First-principles data

When PbSnTe2 in R-3m is calculated with PBEsol, the average volume per atom is 32.3 Å³ per atom.
We ran PET-MAD-S 1.6 (machine-learned potential) on C2HfNb2 in Immm and found that its average volume per atom is 13.7 Å³ per atom.
We ran r²SCAN on AlNiP in I4/mmm and found that its average volume per atom is 13.1 Å³ per atom.
We ran PBEsol on BaTe in Pm-3m (-1.5% biaxial strain in the (001) plane) (remark: doubtful) and found that its εs is 27.6.
We ran r²SCAN on Au4CuIn7 in P-43m and found that its density of states N(E) averaged over approximately EF ± 0.4 eV is 0.365 states/eV per atom.
When lead polonide (PbPo) in F-43m is calculated with r2SCANh, the average volume per atom is 50.8 Å³ per atom. When PbPo (Fm-3m) is measured, the volume is 35.77 Å³/atom (diffraction).
When Mg2STe in P3m1 is calculated with PBE0, the calculated Eg is 3.04 eV.
We ran PBEsol on zinc germanium diarsenide (ZnGeAs2) in R3m (remark: doubtful) and found that its room-temperature resistivity is 57.2 μΩ·cm.
We ran PBEsol on In5P4Sb in I-4 and found that its average electron effective mass is 0.03 m₀.
We ran PBEsol on KLaSSe in R3m and found that its average electron effective mass is 0.64 m₀.
When AlC2Ta3 MAX phase (+0.5% uniaxial strain parallel to [0001]) is calculated with r²SCAN, the a-axis length is 3.083 Å, the unit cell dimension c is 19.30 Å, the volumetric mass density is 12.41 g/cm^3, the mean nearest-neighbor separation is 2.304 Å, the distance from tantalum to the closest atom in its first coordination shell is 2.188 Å and the longest Ta bond length in the first coordination shell is 2.212 Å. Experiment gives unstrained AlC2Ta3 (MAX phase, P63/mmc) a = 3.09, c = 19.15 Å. Experiment gives unstrained AlC2Ta3 (P63/mmc) a density of 12.2 g/cm³ (theoretical density from lattice parameters).
When Y2InGaSe in Cm is calculated with r²SCAN, the average volume per atom is 24.2 Å³ per atom.
We ran r²SCAN on InPtTi6 in Pm-3 and found that its room-temperature resistivity is 70.7 μΩ·cm.
When rutile-type zirconium(IV) oxide ((001) plane strained biaxially by +2%) is calculated with rigid-ion Morse (force field), the energy relative to the unstrained structure is 13.78 meV atom⁻¹ and the mean in-plane stress (negative in compression) is 8.451 GPa.
We ran PET-OMAD-S (machine-learned potential) on AsNaSe2 in R3m and found that its bulk modulus K is 42 GPa.
We ran HSE12s on MoSnW in I4/mmm ((001) plane strained biaxially by -1%) and found that its average volume per atom is 18.2 Å³ per atom.